DFT results

CuTbO2 (R-3m) was studied in r2SCAN (remark: 4f levels left out), where its theoretical VBM–CBM gap equals 2.88 eV.
orthorhombic dimolybdenum carbide was studied in isotropic Eliashberg theory in r²SCAN, where its superconducting critical temperature Tc from the isotropic Eliashberg equations equals 6.3 K. Measurements on it find a superconducting temperature of 2.68 K (by resistivity, on a polycrystal).
Within r2SCAN, AlSiP3 (Pnma) is found to have an inverse absorption coefficient α⁻¹ at 30.4 nm from time-dependent density functional theory of 279.8 nm, an inverse absorption coefficient α⁻¹ at 58.4 nm from time-dependent density functional theory of 38.7 nm, a TDDFT reflectance at 30.4 nm of 0.26 % and a TDDFT reflectance at 58.4 nm of 11.7 %.
AlPtAc (Pnma) was studied in r2SCAN, where its atomic volume equals 24.2 Å^3/atom.